Calculated properties

## YNi3AuB (P6/mmm)
r²SCAN results
volume: 13.5 Å³/atom

## C$_4$H$_2$Ag$_2$O$_4$ (P2$_1$/c)
r²SCAN+rVV10 results
volume: 10.7 Å³/atom
expt.: volume 11.26 Å³/atom (293 K, diffraction)

## In$_2$Mg$_3$Ba$_4$ (C2/m)
r²SCAN results
volume: 39.1 Å³/atom

## Ca2LaAu (Cmcm)
r²SCAN results
volume: 33.4 Å³/atom

## Y$_6$La$_2$Ca (P-1)
r²SCAN results
volume: 35.2 Å³/atom

## PdIrBa$_2$N (P4/mmm)
r²SCAN+rVV10 results
volume: 24.4 Å³/atom

## AgTl$_2$BrCl$_3$ (Amm2)
r²SCAN+rVV10 results
volume: 31.0 Å³/atom

## C17H15NO2 (P-1)
r²SCAN+rVV10 results
volume: 9.1 Å³/atom

## La4SiSb (C2/c)
r²SCAN results
volume: 31.5 Å³/atom

## VBiO$_3$F (P2$_1$/c)
r²SCAN+U results
volume: 13.8 Å³/atom

## SrV2SbO8 (C2/m)
r²SCAN+U results
volume: 15.0 Å³/atom

## SnCo$_2$La$_2$C (Immm)
r²SCAN results
volume: 20.2 Å³/atom